Simulation summary

GeSi6Sn (#6) by HISS -> V/N 22 Å³ per atom
Rb2BaPtO4 (I-4m2) by AM05 -> V/N 19 Å³ per atom
Hf2PdSi2 (Immm) by BEEF-vdW -> V/N 17 Å³ per atom
hexagonal cadmium selenide by r2SCAN meta-GGA -> V/N 29 Å³ per atom [measured: volume = 28.05 Å³/atom (diffraction)]